We ran hybrid DFT (HSE06) on a random mixed crystal of SrxRu1−xO (x = 0.938) (Fm-3m, #225) and found that its theoretical band-gap energy is 3.1 eV. When a random mixed crystal of InxGa1−xSe (x = 0.25) (P63/mmc, #194) is calculated with hybrid DFT (HSE06), the theoretical band-gap energy is 1.7 eV. We ran hybrid DFT (HSE06) on a random alloy of Al0.933Rh0.067P (F-43m) and found that its theoretical band-gap energy is 0.6 eV. When Nb2S3 (P21/m) is calculated with DFT (r2SCAN), the theoretical band-gap energy is 0.0 eV. When scheelite-type yttrium orthovanadate (I41/a, #88) is calculated with DFT (r2SCAN), the theoretical band-gap energy is 3.2 eV. In the lab, YVO4 (zircon, I41/amd) shows a band gap of 3.8 eV (single crystal, optical absorption and reflectance). We ran hybrid DFT (HSE06) on a random alloy of Y0.25Pr0.75VO3 (Pnma) (remark: 4f levels left out) and found that its theoretical band-gap energy is 2.5 eV. We ran r2SCAN+rVV10 on Cl8Ga2PbZr (P2/m, #10) and found that its theoretical band-gap energy is 2.1 eV. When HfSe3Sn (P21/m, #11) is calculated with r2SCAN+rVV10, the theoretical band-gap energy is 0.1 eV. We ran DFT (r2SCAN) on CaCo2O4 (Pnma) and found that its theoretical band-gap energy is 1.3 eV. When a random mixed crystal of SnS1−xTex (x = 0.375) (Pnma, #62) is calculated with hybrid DFT (HSE06), the theoretical band-gap energy is 1.2 eV. We ran hybrid DFT (HSE06) on a random mixed crystal of LiNbxTa1−xO3 (x = 0.75) (R3c, #161) and found that its theoretical band-gap energy is 5.1 eV. Experimentally, undoped LiNb0.75Ta0.25O3 (alloy, R3c) has a band gap of 4.1 eV (diffuse reflectance). We ran hybrid DFT (HSE06) on a random mixed crystal of (InxLa1−x)2O3 (x = 0.896) (Ia-3, #206) and found that its theoretical band-gap energy is 2.9 eV.